Calculated properties

Ti3Co2NiSi3 (Cm) by GGA-PBEsol => volume 14 A^3/atom
ordered Ge₀.₄Si₀.₆ (Imma), (010)-plane biaxial strain: +2% by GGA-PBEsol => volume 22 A^3/atom
CsO3Cl (R3m) by LDA => volume 17 A^3/atom; vs observed: volume 19.67 Å³/atom (298 K, diffraction)
Rb₃MnO₄ (I-42m), pressure: 2 GPa by PET-OMat-S (machine-learned potential) => volume 21 A^3/atom
Cu₂MoCl₆ (R3) by rev-vdW-DF2 => volume 22 A^3/atom
CaPS₃ (R-3), +1.5% uniaxial deformation along [1-100] by rev-vdW-DF2 => volume 24 A^3/atom
CoGe₄ (P3₁21) by HSE => volume 16 A^3/atom
LiLaTi2O6 (R3) by r²SCAN => volume 11 A^3/atom
Cr₅Co (Cmmm) by GGA-PBEsol (remark: doubtful) => volume 11 A^3/atom
Y12AlSn3 (P4/mmm) by BEEF-vdW => volume 28 A^3/atom
Cs₂SiS₃ (C2/m), +3% uniaxial deformation along [100] by r²SCAN => volume 34 A^3/atom
Al₅InP₂As₄ (P3m1) by SCAN => volume 23 A^3/atom